First-principles data

crystal	symmetry	case	functional	remark	result	measured
orthorhombic Ta₂RuCo₃Ni₂	#65	-	DFT-PBEsol	-	ΔHf -0.3 eV per atom	-
V3Te2Se2	C2/m	spins ferromagnetic	TM	-	net spin moment 0.2 μB/atom	-
cubic TiIr₂	#227	-	DFT-HSE06	-	transverse elastic wave velocity in the polycrystal 3.010 km s⁻¹; θD from the mean sound velocity 400.5 K	-
tetragonal PbZn₄S₃Te₂	#139	-	DFT-PBEsol	-	ΔHf -0.3 eV per atom	-
orthorhombic Pb₅Ge₂Sn₃	#44	-	N12	-	DOS within ~0.2 eV of EF 0.230 states/eV per atom	-
trigonal ScInAlN₃	#156	+2.4% uniaxial strain along [0001]	DFT-r2SCAN	-	orientationally averaged effective hole mass (harmonic average) 0.547 mₑ; strain energy 3.810 meV atom⁻¹; axial stress under uniaxial loading (tensile positive) 4.136 GPa	-
tetragonal Ba₃AlO₄F	#140	-	DFT-PBEsol	-	ΔHf -3.0 eV per atom	-
tetragonal BaYSe₂H	#123	-	DFT-HSE06	-	second-order elastic constant C33 90.68 GPa; second-order elastic constant C44 18.90 GPa; νH 0.248; longitudinal sound velocity vl (polycrystalline) 4.337 km s⁻¹; transverse elastic wave velocity in the polycrystal 2.510 km s⁻¹; θD from the mean sound velocity 278.7 K	-
Cd3Sn3Se4Te2	C2/m	-	DFT-HSE06	-	calculated VBM–CBM gap 0.0 eV	-
orthorhombic SrCaPd₂O₆	#38	-0.8% uniaxial strain along [010]	LAK	-	orientationally averaged effective hole mass (harmonic average) 2.249 mₑ	-
orthorhombic Al₄NP₂As	#25	-	DFT (LDA)	-	ΔHf -0.7 eV per atom	-
tetragonal BaVNiP₂	#119	+2% biaxial strain in the (001) plane, other dimensions held	DFT-PBEsol	-	average nearest-neighbor distance ⟨dNN⟩ 2.526 Å; minimum first-shell distance around Ba 3.381 Å; distance from barium to the furthest atom in its first coordination sphere 3.939 Å	-
tetragonal SrPdMnGe₂	#119	-	MACE-MPA-0 (machine-learned potential)	without LO-TO splitting	highest-frequency Γ mode without LO–TO splitting 206 cm^-1	-
CS2	Pbcn	at 2 GPa	rVV10	-	orientationally averaged effective hole mass (harmonic average) 0.787 mₑ	-
La3Fe2N6	I4/mmm	-	PET-OMat-S (machine-learned potential)	-	ΔHf -0.8 eV per atom	-
SnIBr2	C2/m	-2% biaxial strain in the (001) plane	MACE-MPA-0+D3(BJ) (machine-learned potential)	-	strain energy 2.285 meV atom⁻¹; mean in-plane normal stress in the tension-positive convention -0.463 GPa	-
orthorhombic Hf₃VCo₂Ge₃	#38	-	DFT-PBEsol	-	incompressibility 178 GPa	-
monoclinic Pd₈Zn₃	#12	-	DFT-PBEsol	-	calculated VBM–CBM gap 0.0 eV	-
hexagonal PbCdSe₂	#186	-1.5% uniaxial strain along [11-20]	PET-OMAD-S (machine-learned potential)	-	strain energy 0.623 meV atom⁻¹; axial stress under uniaxial loading (tensile positive) -0.439 GPa	-
ZrCo6Sn4Si2	P-6m2	on the lattice of ZrCo6Ge4Si2	DFT-PBEsol	-	DOS within ~0.4 eV of EF 0.680 states/eV per atom	-
tetragonal BaSr₂SnO	#123	-	MACE-MPA-0+D3(BJ) (machine-learned potential)	-	second-order elastic constant C44 32.27 GPa; νH 0.209; longitudinal sound velocity vl (polycrystalline) 4.232 km s⁻¹; transverse elastic wave velocity in the polycrystal 2.568 km s⁻¹; θD from the mean sound velocity 276.0 K	-
trigonal ZrTa₂Se₄Te₂	#156	on the lattice of ZrPt2Se4Te2	DFT-HSE06	-	calculated VBM–CBM gap 0.0 eV	-
C2H8MgN2O4S2	P21/c	at 2 GPa	HSE06+D3	-	lattice parameter a 7.434 Å; b-axis lattice constant 9.029 Å; c 6.625 Å; D_calc 1.692 g/cm3; average nearest-neighbor distance ⟨dNN⟩ 1.141 Å; minimum first-shell distance around O 0.974 Å	C2H8MgN2O4S2 (P21/c): a = 7.869, c = 7.488 Å (diffraction, on the paper's own axes)
monoclinic Ag₂HgSnS₂Se₂	#8	-	DFT-PBEsol	doubtful	extinction coefficient at 589 nm 1.018	-